* AgBiSeTe (R3m), +2.4% biaxial strain in the (11-20) plane, other dimensions held: DFT (PBEsol) mean distance to the nearest neighbour 2.791 Å, shortest distance from Te to its first shell of neighbours 2.835 Å, longest distance from Te to its first shell of neighbours 2.848 Å
* YCo4Al8 (I4/mmm): DFT (PBE) (remark: doubtful: it includes the strain energy of another functional's geometry) energy of formation -0.47 eV per atom
* ZrO2 (P42/nmc): rev-vdW-DF2 volume 11.4 Å³ per atom [experimental value: volume 11.13 Å³/atom (diffraction)]
* VZrCN (P4/mmm): revTPSS (remark: doubtful) computed band gap 0.00 eV